DFT results

Experiment gives Nb2SnC (P63/mmc) a = 3.227, c = 13.874 Å (synchrotron powder X-ray diffraction). We ran revPBE on Nb2SnC MAX phase (P63/mmc) and found that its a is 3.276 Å and its unit cell dimension c is 13.976 Å.
Experimentally, Co3Al2Si3O12 (Ia-3d) has a = 11.459 Å (diffraction). When Co3Al2Si3O12 (Ia-3d) is calculated with revTPSS, the a is 11.462 Å.
As measured, CoSe2 (Pa-3) has a = 5.86 Å (cP12). When trogtalite (CoSe2) is calculated with LAK, the a is 6.263 Å.
Experiment gives NiP2 (C2/c) a = 6.374, b = 5.616, c = 5.629 Å (single crystal, 100 K, single-crystal X-ray diffraction, on the paper's own axes). We ran DFT (PBEsol) on monoclinic NiP2 and found that its a is 6.339 Å, its b-axis length is 5.566 Å and its unit-cell angle β is 119.70 °.